Computed values

Q: What does DFT (r2SCAN) give for KBrF2 (P6_3/mmc)?
A: The cell volume per atom is 23.9 Å³/atom.

Q: What does DFT (r2SCAN) give for NaInRuH6 (P312)?
A: The E_f is -0.15 eV atom⁻¹.

Q: What does hybrid DFT (HSE06) give for La2Co4Ge3As (Amm2)?
A: The magnetic moment is 0.70 μB per atom.

Q: What does DFT (r2SCAN) give for Ge5SSe2Te2 (Cm)?
A: The average electron effective mass is 0.25 m0.

Q: What does DFT (r2SCAN) give for stannite Cu2HgGeS4 (I-42m) (-1% (110) biaxial strain)?
A: The energy relative to the unstrained structure is 1.689 meV/atom and the average of the two in-plane principal stresses (tension taken as positive) is -1.373 GPa.

When TiNiSi (Pnma) is measured, the volume is 13.19 Å³/atom (diffraction).
Q: What does DFT (r2SCAN) give for TiNiSi (P-62m)?
A: The cell volume per atom is 12.9 Å³/atom.

Q: What does r2SCAN+D3(BJ) give for CH5NO2 (Pc) (at p = 1 GPa)?
A: The cell volume per atom is 8.0 Å³/atom.

Q: What does mTASK give for Rb2HfBr4I2 (C2/m) (remark: doubtful)?
A: The average electron effective mass is 1.76 m0.

Q: What does DFT (PBEsol) give for BaPb3S4 (Cmmm) ([010] axis strained by +1.6%, remaining dimensions unchanged)?
A: The energy relative to the unstrained structure is 2.758 meV/atom and the uniaxial stress (+ tensile, − compressive) is 1.962 GPa.

Q: What does MS-PBEl give for Cu2SnSb (R-3m)?
A: The E_f is 0.14 eV atom⁻¹.

Q: What does MACE-MPA-0 (machine-learned potential) give for Y4AsBiSb2 (Cmmm) (-3.6% biaxial strain in the (001) plane, other dimensions held)?
A: The lowest optical-branch frequency at the BZ center (negative for an imaginary mode) is 52.67 1/cm.

Task: estimate the rVV10 result for HgSbO2F (P21/m).
Answer: calculated direct gap Eg,dir 1.177 eV

Q: What does BEEF-vdW give for Ru3CdSiGe (I4/mmm) (on the lattice of Ru3ZnSiGe)?
A: The density of states within about 0.4 eV of the Fermi energy is 0.585 states/eV per atom.

Q: What does hybrid DFT (HSE06) give for Ba2P (I4_1/amd) (remark: without LO-TO splitting)?
A: The highest Γ-point phonon frequency is 206 1/cm.

Task: estimate the hybrid DFT (HSE06) result for digallium tritelluride (I4_1md) (+1.5% (001) biaxial strain).
Answer: calculated direct gap Eg,dir 1.919 eV

Q: What does MACE-MPA-0 (machine-learned potential) give for Sc2InSe (R3m)?
A: The c44 is 43.16 GPa, the VRH Poisson's ratio is 0.284, the polycrystalline longitudinal sound velocity is 4.427 km s⁻¹, the transverse sound velocity vt of the polycrystalline aggregate is 2.431 km s⁻¹ and the θD from elastic constants is 284.3 K.